Simulation summary

rutile SnO2 (P42/mnm), on the r2SCAN structure by r²SCAN with independent particles and G0W0's gap, where absorption reaches 1 per μm → calculated Eg (optical) 4.09 eV [measured: band gap = 3.7 eV (rutile, 0 K)]
C14 ScMn2 by r²SCAN0 → net magnetization 0.0 μ_B/atom
monoclinic tantalum pentachloride (C2/m) by r²SCAN+D3 → calculated direct gap Eg^dir 3.08 eV
orthorhombic titanium(III) oxychloride (Pmmn) by revPBE+D3 → isotropic shear modulus 38.5 GPa, orientation-averaged Young's modulus 91.3 GPa, isotropic Poisson's ratio 0.187, elastic constant C11 155 GPa, elastic constant C12 9.8 GPa, elastic constant C13 21.0 GPa
cubic Laves phase LuIr2 by SCAN → E_form -1.0 eV atom⁻¹
pyrite-type manganese ditelluride by r²SCAN+rVV10 → average volume per atom 27 Å^3/atom [measured: volume = 27.89 Å³/atom (diffraction)]
rhombohedral thallium bismuth sulfide (R-3m) by PBE+D3 → unit cell dimension a 4.098 angstrom, unit cell dimension c 22.002 angstrom [measured: a = 4.15 Å (rhombohedral, hexagonal axes)]
CsCl-type ZrIr by SCAN → unit cell dimension a 3.280 angstrom [measured: a = 3.318 Å (B2)]